First-principles data

CHGNet 0.3.0 (machine-learned potential) gives AlMoGe (P3212) (biaxially strained by +2.4% in the (0001) plane) a volume of 15.6 Å³/atom. DFT-PBEsol gives TiBaO2Te (I4mm) a volume of 18.6 Å³/atom. r2SCAN+rVV10 predicts that NbTe2 (R3m) has a volume of 27.2 Å³/atom. Experiment gives NbTe2 (C2/m) a volume of 26.20 Å³/atom (diffraction). DFT-PBE predicts that MgGeN2 (Ima2) has a volume of 13.8 Å³/atom. DFT-PBEsol gives AlCo2Ta (P4/mmm) (spin-paired calculation) a volume of 12.7 Å³/atom. MACE-MPA-0 (machine-learned potential) predicts that OsLiGe2O6 (Fm-3m) has a volume of 11.5 Å³/atom. DFT-PBE gives HoFeAl (Amm2) a volume of 17.8 Å³/atom. DFT-PBEsol predicts that CoMnP (P-62m) (+0.75% uniaxial strain along [1-100]) has a volume of 10.9 Å³/atom. Experiment gives unstrained CoMnP (Pnma) a volume of 11.64 Å³/atom (diffraction). PET-MAD-S 1.6 (machine-learned potential) gives Cd2SSe (Pm) a volume of 27.0 Å³/atom. rigid-ion Morse (force field) gives AlScMgO4 (R3m) (external pressure of 8 GPa) a volume of 10.3 Å³/atom. GFN1-xTB (tight binding) predicts that NiCo3Si8 (Cmmm) (+1% [010] uniaxial strain) has a volume of 13.9 Å³/atom. DFT-PBE predicts that Hf2SSeTe2 (C2/m) has a volume of 28.2 Å³/atom. DFT-PBEsol predicts that Ga3In2NAs4 (R3m) has a volume of 22.2 Å³/atom. rSCAN predicts that B2 RuAl has a volume of 13.2 Å³/atom. When RuAl (Pm-3m) is measured, the volume is 13.39 Å³/atom (diffraction). SevenNet-l3i5 (machine-learned potential) predicts that In4SbAs3 (P3m1) (biaxially strained by -1.6% in the (0001) plane) has a volume of 30.7 Å³/atom. DFT (LDA) gives AgF2 (Fm-3m) a volume of 12.2 Å³/atom. In experiments on AgF2 (Pbca), the volume is 13.80 Å³/atom (diffraction).